* Ti2PtPdSi2 [Pmn2_1], aluminum incorporated on the silicon sublattice (next to 1 Pd, 3 Pt and 5 Ti), 1 in 8: DFT (r2SCAN) (remark: doubtful: it includes the strain energy of another functional's geometry) substitution energy 0.67 eV
* ZnTlGaO4 [R3m]: PBE+D3(BJ) mean electron effective mass 0.13 electron masses
* Ti2AlN MAX phase, zinc incorporated on the aluminum sublattice, 25% Zn: WC density of states within about 0.4 eV of the Fermi level 0.448 states/eV per atom
* Si2CGe [R3m], neutral germanium vacancy, 28-atom cell: DFT-PBEsol mean outward shift of the defect site's first shell of neighbours -0.362 Å, largest shift of a host atom 0.518 Å
* matlockite PbFCl(100) surface, 8.1 Å film: DFT-PBEsol surface energy 0.27 J/m²
* 3R-AgRhO2, manganese incorporated on the silver sublattice, 25% Mn: PBEsol+U (remark: doubtful: the moment doesn't fit the electron count, so bands are partly filled on this k-mesh) calculated widest gap near the Fermi level 0.221 eV, calculated gap between filled and empty levels 0.000 eV [experimental value: AgRhO2 (R-3m): optical gap = 1.7 eV (the onset of absorption, at an unstated temperature, by diffuse reflectance, on a powder in KBr)]
* InGa2AlP4 [Pm]: DFT-PBEsol density 3.926 g/cm³, mean distance to the nearest neighbour 2.376 Å, lattice constant a 6.444 Å, lattice constant b 3.909 Å, lattice constant c 6.803 Å, β of the conventional cell 90.06 °
* LiFeP [P4/nmm]: DFT-PBE formation energy -0.66 eV per atom